| compound | symmetry | system | theory | calculated minimum direct band gap [eV] | observed |
|---|---|---|---|---|---|
| TaVO$_{5}$ | P2/m | +3% biaxial strain parallel to (001), zero out-of-plane strain | HSEsol | 2.506 | - |
| Na2O | Pn-3m | - | DFT-PBEsol | 0.653 | - |
| Pb$_{8}$SSe$_{7}$ | Pmmm | - | r²SCAN+rVV10 | 0.531 | - |
| Sn$_{2}$HfS$_{6}$ | P$\bar{3}$m1 | -3% biaxial strain parallel to (0001) | HSE06@PBE | 2.418 | - |
| HfZrGe$_{2}$O$_{8}$ | I$\bar{4}$m2 | - | PBE0@PBE | 7.001 | - |
| SnGeSiO$_{6}$ | Cc | - | HSE06@PBE | 4.629 | - |
| Pb$_{6}$S$_{3}$SeTe$_{2}$ | C2/m | - | DFT-PBE | 0.583 | - |
| Ga$_{3}$AlO$_{6}$ | Cm | [010] axis strained by -3.6%, remaining dimensions unchanged | HSE06@PBE | 4.673 | Al0.5Ga1.5O3 (alloy, monoclinic beta, C2/m): band gap 5.15 eV (film, XPS energy loss onset) |
| molybdic oxide | - | two-dimensional crystal, -1% equibiaxial in-plane strain | DFT-PBEsol | 2.393 | - |
| rubidium cesium scandium fluoride Rb2CsScF6 | No. 87 | -1.2% biaxial strain in the (110) plane | DFT-HSE06 | 8.376 | - |
| B20 RuGe | P213 | at 3 GPa | DFT-r2SCAN | 0.311 | RuGe (B20 cubic, P213) at ambient pressure: band gap 0.15 eV (ceramic, electrical resistivity) |
| Pb$_{2}$ZnSSe$_{2}$ | I$\bar{4}$m2 | - | DFT-r2SCAN | 1.160 | - |
| GeAsSe | - | two-dimensional crystal | HSE06@PBE | 2.551 | - |
| Rb$_{2}$PtSi$_{2}$ | P$\bar{3}$m1 | - | DFT-r2SCAN | 0.245 | - |
| CsPbBr$_{2}$I | Pmmm | - | HSE06@PBE | 3.298 | - |
| In$_{5}$AlN$_{6}$ | Cm | +0.75% [100] uniaxial strain | DFT (LDA) | 0.328 | - |
| Mg2AsBr | No. 160 | at 4 GPa | vdW-DF-cx | 0.348 | - |
| GaIn$_{3}$N$_{4}$ | P3m1 | - | DFT-HSE06 | 0.873 | - |
| GaAlSb$_{2}$ | Pmc2$_{1}$ | +1.8% [100]/[010] shear strain | PBE+D3(BJ) | 0.299 | - |
| TiGeO$_{4}$ | F$\bar{4}$3m | - | GW (G₀W₀@PBE) | 6.879 | - |
| InBr | Cmcm | +1% uniaxial strain along [100] | GW (G₀W₀@PBE) | 2.061 | unstrained InBr (Cmcm): smallest direct gap 2.33 eV (2 K, polarised reflection) |
| W$_{2}$MoSi$_{6}$ | C222 | - | DFT-HSE06 | 1.022 | - |
| hafnium zirconate | P2$_{1}$ | +1.2% biaxial strain parallel to (001) | HSE06@PBE | 6.221 | - |
| In$_{6}$P$_{2}$AsSb$_{3}$ | Pmm2 | - | PBE0 | 1.124 | - |